{"formula": "β-Pd3Mg", "sg": "Pm-3m", "xc": "PET-OMAD-S (machine-learned potential)", "V/N [Å^3/atom]": 14.9}
{"formula": "rhodochrosite (MnCO3)", "sg": "R-3c, rhombohedral", "case": "biaxially strained by -1.5% in the (10-10) plane, cell otherwise fixed", "xc": "LDA+U", "electron band mass [m0]": 1.21}
{"formula": "Ba3Al3SiGe2", "sg": "R32, rhombohedral", "xc": "DFT-PBE", "lattice parameter a [angstrom]": 7.549, "unit cell dimension c [angstrom]": 15.51, "density ρ [g/cm³]": 4.335, "average nearest-neighbor distance ⟨d_NN⟩ [angstrom]": 2.867}
{"formula": "HfNb2Fe3Ga6", "sg": "Immm", "xc": "DFT-PBE", "maximum local spin moment [μ_B]": 1.720}
{"formula": "rutile NbO2", "sg": "P42/mnm", "xc": "WC", "remark": "doubtful: it includes the strain energy of another functional's geometry", "E_form [eV/atom]": -2.74, "observed": "formation enthalpy = -797 kJ/mol (rutile type)"}
{"formula": "Pb2Zn3SeTe4", "sg": "Imm2", "xc": "PET-MAD-S 1.6 (machine-learned potential)", "softest optical mode frequency at q = 0 (negative if unstable) [cm⁻¹]": -31.93}
{"formula": "ZrMoN2", "sg": "P-6m2, hexagonal", "case": "-0.5% equibiaxial strain in (0001)", "xc": "vdW-DF-cx", "remark": "without LO-TO splitting", "top zone-centre optical mode [cm⁻¹]": 639}
{"formula": "MnFe2CoNi8", "sg": "Pmm2, orthorhombic", "case": "-1.2% uniaxial deformation along [010]", "xc": "DFT-PBE", "distance from Co to its farthest first-shell neighbor [angstrom]": 2.549, "mean transverse strain ε_trans [%]": 0.433}
{"formula": "MnNiP2S6", "sg": "C2, monoclinic", "xc": "rev-vdW-DF2", "remark": "doubtful: the gap is so narrow that the bands may be inverted", "electron band mass [m0]": 1.10}
{"formula": "Ga4TeSe2S", "sg": "P3m1, trigonal", "xc": "PBE+D3(BJ)", "electron band mass [m0]": 0.12}
{"formula": "InGaAl2O6", "sg": "Cm", "case": "+1% uniaxial strain along [100], other dimensions held", "xc": "DFT-PBE", "electron band mass [m0]": 0.30}
{"formula": "Cs2NaAlCl6", "sg": "Fm-3m, cubic", "case": "-3% equibiaxial strain in (001)", "xc": "PBE0@PBE", "computed band gap [eV]": 6.40}
{"formula": "CsCu3S2", "sg": "C2/m, monoclinic", "xc": "DFT-r2SCAN", "E_form [eV/atom]": -0.59}
{"formula": "CsKGe2Cl6", "sg": "P4/mmm", "case": "at 6 GPa", "xc": "MACE-MPA-0 (machine-learned potential)", "V/N [Å^3/atom]": 25.4}
{"formula": "SnZnSi2O6", "sg": "C2/c, monoclinic", "case": "+0.75% equibiaxial strain in (100)", "xc": "DFT-r2SCAN", "V/N [Å^3/atom]": 13.4}
{"formula": "LiHNb2O6", "sg": "R3, rhombohedral", "xc": "DFT-PBE", "remark": "without LO-TO splitting", "top zone-centre optical mode [cm⁻¹]": 1231}
{"formula": "cubic perovskite BaTiO3", "case": "-4.5% equibiaxial strain in (110)", "xc": "GLLB-SC", "electron band mass [m0]": 0.66, "observed": "unstrained BaTiO3 (P4mm): electron mass = 6.5 m_e"}
{"formula": "galena (PbS)", "case": "external pressure of 1 GPa", "xc": "AM05", "computed direct band gap [eV]": 0.362, "observed": "PbS (rocksalt, Fm-3m) at ambient pressure: smallest direct gap = 0.41 eV (300 K)"}
{"formula": "W2O3Se3", "sg": "Cmm2", "case": "at 0.5 GPa", "xc": "rev-vdW-DF2", "computed band gap [eV]": 0.00}
{"formula": "CuAu-ordered InGaSb2", "case": "-4.5% equibiaxial strain in (110)", "xc": "DFT-PBE", "lattice parameter a [angstrom]": 4.539, "unit cell dimension c [angstrom]": 6.154, "density ρ [g/cm³]": 5.629, "average nearest-neighbor distance ⟨d_NN⟩ [angstrom]": 2.713, "d_min(In–first shell) [angstrom]": 2.804, "distance from In to its farthest first-shell neighbor [angstrom]": 2.804}
{"formula": "Fe3CoNi2", "sg": "C2/m, monoclinic", "case": "+1% uniaxial deformation along [001]", "xc": "PET-OMat-S (machine-learned potential)", "V/N [Å^3/atom]": 11.3}
{"formula": "Zr6AlSb", "sg": "C2/m, monoclinic", "xc": "DFT-PBEsol", "V/N [Å^3/atom]": 21.1}
{"formula": "Ga2AlSbAs2", "sg": "P3m1", "xc": "DFT-PBEsol", "E_form [eV/atom]": -0.22}
{"formula": "GeSi3", "sg": "P-4m2, tetragonal", "case": "-1% equibiaxial strain in (100)", "xc": "DFT-PBEsol", "V/N [Å^3/atom]": 20.3}
{"formula": "LiRuGa2", "sg": "Fm-3m", "xc": "DFT-PBE", "density of states within about 0.2 eV of the Fermi energy [states/eV per atom]": 0.405, "mean Fermi velocity ⟨v_F⟩ [10⁵ m/s]": 7.185}
{"formula": "rhombohedral Al4C3", "xc": "DFT-PBE", "computed direct band gap [eV]": 2.029}
{"formula": "Ga3AlN4", "sg": "Cm, monoclinic", "case": "at the lattice parameters of In3AlN4", "xc": "optB88-vdW", "electron band mass [m0]": 0.06}
{"formula": "HfWO5", "sg": "Pm, monoclinic", "case": "+1% equibiaxial strain in (001)", "xc": "DFT-PBEsol", "distance from O to its farthest first-shell neighbor [angstrom]": 2.151, "lattice strain perpendicular to the (001) planes [%]": -0.387}
{"formula": "ErCoCuB2", "sg": "I-4m2, tetragonal", "xc": "MACE-MPA-0 (machine-learned potential)", "V/N [Å^3/atom]": 11.2}
{"formula": "MgNbOs2C4", "sg": "P4mm, tetragonal", "xc": "PET-OMat-S (machine-learned potential)", "remark": "without LO-TO splitting", "top zone-centre optical mode [cm⁻¹]": 1186}
{"formula": "wurtzite InN", "xc": "DFT (LDA)", "remark": "doubtful", "stiffness matrix element C44 [GPa]": 48.64, "Poisson's ratio ν_H in the Hill approximation": 0.333, "estimated Vickers hardness (empirical correlation) [GPa]": 8.273, "polycrystalline P-wave velocity [km/s]": 5.560, "v_t (polycrystal) [km/s]": 2.782, "elastic Debye temperature θ_D [K]": 375.8, "observed": "Vickers hardness = 11.2 GPa, Debye temperature = 660 K (298 K); InN (P63mc): C44 = 55 GPa (film, grazing-incidence inelastic x-ray scattering)"}
{"formula": "SrAl2Si2", "sg": "P-3m1, trigonal", "xc": "DFT-PBEsol", "V/N [Å^3/atom]": 22.2}